Calculated properties

monoclinic Sr$_2$CaWO$_6$ by optB88-vdW → atomic volume 14.0 Å³/atom [observed: volume 13.84 Å³/atom (293 K, diffraction)]
GdPd3 (Pm-3m) by HSE06+D3 → atomic volume 16.5 Å³/atom [observed: volume 16.98 Å³/atom (diffraction)]
antimonic oxide (No. 15) by optB86b-vdW → atomic volume 11.8 Å³/atom [observed: volume 11.37 Å³/atom (diffraction)]
Mg3(BO3)2 (Pnnm) by B3LYP → atomic volume 9.4 Å³/atom [observed: volume 9.29 Å³/atom (diffraction)]
L12 PdAu$_3$ by BLYP → atomic volume 18.6 Å³/atom
La3CuGeSe7 (P63) by MS2 → atomic volume 25.5 Å³/atom [observed: volume 25.46 Å³/atom (diffraction)]
cobalt disulphide (No. 205) by MS2 → atomic volume 14.1 Å³/atom [observed: volume 14.16 Å³/atom (295 K, diffraction)]
Ba$_2$BiFeS$_5$ (No. 62) by revPBE+D3 → atomic volume 25.2 Å³/atom [observed: volume 26.52 Å³/atom (293 K, diffraction)]
barium chromate(V) (No. 166) by r²SCAN+rVV10 → atomic volume 15.4 Å³/atom [observed: volume 15.68 Å³/atom (296 K, diffraction)]
ZrMo$_2$ Laves phase by r²SCAN-L → atomic volume 18.3 Å³/atom [observed: volume 18.20 Å³/atom (diffraction)]
CuSO$_4$·5H$_2$O (No. 2) by rVV10 → atomic volume 8.6 Å³/atom [observed: volume 8.55 Å³/atom (295 K, diffraction)]
Ba$_4$B$_{11}$O$_{20}$F (No. 36) by optB88-vdW → atomic volume 12.1 Å³/atom [observed: volume 12.04 Å³/atom (296 K, diffraction)]
C40 VSi2 (P6422) by RPBE → atomic volume 13.0 Å³/atom [observed: volume 12.82 Å³/atom (diffraction)]
rock-salt lanthanum monoselenide (No. 225) by r²SCAN0 → atomic volume 28.2 Å³/atom [observed: volume 27.65 Å³/atom (diffraction)]
Tm$_2$ZnS$_4$ (No. 62) by rVV10 → atomic volume 23.6 Å³/atom [observed: volume 23.21 Å³/atom (diffraction)]
scheelite-type lead molybdenum oxide by r²SCAN+rVV10 → atomic volume 14.7 Å³/atom [observed: volume 14.88 Å³/atom (diffraction)]
demicheleite-(I) (bismuth thioiodide) by AM05 (remark: it relaxed far from the starting structure) → atomic volume 33.3 Å³/atom [observed: volume 29.62 Å³/atom (diffraction)]
monoclinic GeP (C2/m) by OFR2 → atomic volume 21.4 Å³/atom [observed: volume 20.75 Å³/atom (90 K, diffraction)]
TbIG (No. 230) by r²SCANh → atomic volume 11.8 Å³/atom [observed: volume 12.02 Å³/atom (diffraction)]
D022 TaPd3 (I4/mmm) by LDA → atomic volume 14.6 Å³/atom [observed: volume 15.01 Å³/atom (diffraction)]
B2 CoAl (Pm-3m) by PBEsol → atomic volume 11.3 Å³/atom
C15 YFe$_2$ (No. 227) by revPBE+D3 → atomic volume 15.3 Å³/atom
RbTi$_2$(PO$_4$)$_3$ (No. 167) by B3LYP → atomic volume 13.4 Å³/atom [observed: volume 12.97 Å³/atom (295 K, diffraction)]
A15 Mo$_3$Al (No. 223) by optB88-vdW → atomic volume 15.3 Å³/atom